DFT results

MgS (magnesium sulphide) (space group F-43m, cubic) by PBE -> cell volume per atom 23 Å3/atom [measured: MgS (Fm-3m): volume 17.61 Å³/atom (diffraction)]
MgSnSi<sub>2</sub>O<sub>7</sub> (space group C2, monoclinic), +2.25% shear strain between [001] and [010] by HSE06@PBE -> calculated band gap 5.1 eV
RbBr (rubidium bromide) (space group Pm-3m, cubic), +2% biaxial strain in the (001) plane by LDA (remark: without LO-TO splitting) -> highest phonon wavenumber at q = 0 (without LO–TO splitting) 81 1/cm [measured: RbBr (Fm-3m): highest zone-centre phonon 88 cm⁻¹ (film, far-infrared transmission)]
ordered In<sub>0.5</sub>Ga<sub>0.5</sub>Se<sub>0.5</sub>Te<sub>0.5</sub> (space group P-6m2, hexagonal) by PBE+D3(BJ) (remark: without LO-TO splitting) -> highest phonon wavenumber at q = 0 (without LO–TO splitting) 276 1/cm